* SnTiSr₂O₆ (I4/m, tetragonal), at 2 GPa: PBE lowest Γ-point phonon frequency excluding acoustic modes (imaginary reported as negative) -43.33 cm⁻¹, average high-frequency dielectric constant 4.970, direction-averaged n(0) 2.229, extraordinary minus ordinary refractive index 0.018
* Pb2NbTiO6 (P4/mmm): PBE V/N 13.1 Å³ per atom
* CsTe₂O₆ (Fd3̄m, cubic): PBEsol V/N 15.9 Å³ per atom [experimental value: volume = 15.27 Å³/atom (233 K, diffraction)]
* CuCs₂F₆ (Fm3̄m, cubic), -3% uniaxial strain along [111], other dimensions held: PBE average nearest-neighbor distance 2.162 angstrom, minimum first-shell distance around Cs 3.181 angstrom, longest Cs–neighbour distance in the first coordination sphere 3.246 angstrom
* Mg₃As₂ (magnesium arsenide) (Pn3̄m, cubic): HSE03 theoretical smallest valence-to-conduction band gap at the same k-point 1.361 eV [experimental value: Mg3As2 (cubic, Ia-3): band gap = 2.6 eV]
* ReMoS₄, nanosheet, +1.5% biaxial strain in its plane: LDA workfunction 4.60 eV
* ordered GaP₀.₅As₀.₂₅Sb₀.₂₅ (I4̄, tetragonal), +0.8% biaxial strain in the (110) plane: PBEsol theoretical smallest valence-to-conduction band gap at the same k-point 0.595 eV
* LuEu4Hg24 (I-43m): PBE+U largest atomic spin magnetic moment 6.760 μB
* ordered SrZr₀.₅Hf₀.₅O₃ (P4/mcc, tetragonal): LDA average electron effective mass 0.65 m0
* InGa3N3Sb (Pmm2): PBE V/N 16.1 Å³ per atom
* SnSe (tin selenide) (F4̄3m, cubic): LDA energy difference ΔE with respect to the Pnma phase 360.1 meV per atom
* Fe6CoPd (Amm2): SCAN DOS near E_F (about ±0.2 eV) 0.392 states/eV per atom, degree of spin polarisation around E_F -31.61 %, largest atomic spin magnetic moment 2.944 μB